Computed values

CaTaNO2 in Pmc21; DFT-HSE06; calculated electronic band gap: 2.34 eV; vs measured: CaTaNO2 (orthorhombic perovskite, Pnma): band gap = 2.4 eV (powder, diffuse reflectance)
(11-20)-oriented Pt<sub>2</sub>PdSi<sub>4</sub> surface in R-3m, slab thickness = 9.6 Å; DFT-HSE06; calculated electronic band gap: 0.00 eV
VSn<sub>2</sub> in P6<sub>2</sub>22; MGGAC; calculated electronic band gap: 0.00 eV
(10-10)-oriented Hf<sub>4</sub>In<sub>2</sub>BN surface in P-3m1, slab thickness = 5.8 Å; DFT-PBEsol; calculated electronic band gap: 0.00 eV
(110)-oriented double perovskite Ba<sub>2</sub>CdTeO<sub>6</sub> surface, slab thickness = 5.9 Å; DFT-HSE06; calculated electronic band gap: 2.45 eV; vs measured: bulk Ba2CdTeO6 (I4/m): band gap = 3.3 eV (powder, diffuse reflectance)
In<sub>2</sub>MnNiO<sub>6</sub> in P2<sub>1</sub>/c; vdW-DF2; calculated electronic band gap: 0.39 eV
(100)-oriented GaAlAs<sub>2</sub> surface in Imm2, slab thickness = 9.3 Å; DFT-HSE06; calculated electronic band gap: 0.30 eV
HfPtGe in Pnma, (001) surface, 11.5 Å film; DFT-HSE06; calculated electronic band gap: 0.00 eV
(11-20)-oriented YTlGeBr<sub>6</sub> surface in P312, slab thickness = 10.8 Å; DFT-HSE06; calculated electronic band gap: 4.10 eV
(10-10)-oriented RuB surface in P6<sub>3</sub>/mmc, slab thickness = 12.3 Å; DFT-HSE06; calculated electronic band gap: 0.00 eV
MgLa2RhO6 in P21/c; DFT-HSE06; calculated electronic band gap: 1.49 eV
(100)-oriented GaAl<sub>2</sub>As<sub>3</sub> surface in Pmn2<sub>1</sub>, slab thickness = 10.0 Å; DFT (LDA); calculated electronic band gap: 0.81 eV